PBEsol gives luberoite (Pt5Se4) a volume of 18.4 Å³ per atom. Experimentally, Pt5Se4 (P21/c) has a volume of 18.35 Å³/atom (diffraction).
HSE06, corrected for spin-orbit coupling gives triclinic Cs2In2O16Te6 (space group P-1) a calculated band gap of 4.41 eV.
r2SCAN+D3 predicts that RbClO3 (space group R3m) (remark: the highest polar mode's) has a TO phonon at Γ of 946 cm⁻¹.
r2SCANh predicts that cubic Be3Mn4O12SSi3 (space group P-43n) has a spin moment of Mn of 4.09 μB.
HSE06+D3 predicts that magnesite (MgCO3) (space group R-3c) has a volume of 9.1 Å³ per atom. As measured, it has a volume of 9.32 Å³/atom (diffraction).
rev-vdW-DF2 predicts that hexagonal cesium manganese tribromide (space group P6_3/mmc) has a lattice constant a of 7.570 Å and a lattice constant c of 6.366 Å. In experiments on CsMnBr3 (P63/mmc), a = 7.618, c = 6.519 Å (powder X-ray diffraction).
RPBE predicts that TlTiO(PO4) (space group Pna21) has a volume of 15.0 Å³ per atom. When TlTiO(PO4) (Pna21) is measured, the volume is 13.72 Å³/atom (293 K, diffraction).
PBE0 gives orthorhombic Cu3K3S7Th2 (space group Cmcm) a calculated band gap of 3.14 eV. In experiments on Cu3K3S7Th2 (Cmcm), the optical gap is 2.49 eV (at an unstated temperature, by optical spectroscopy).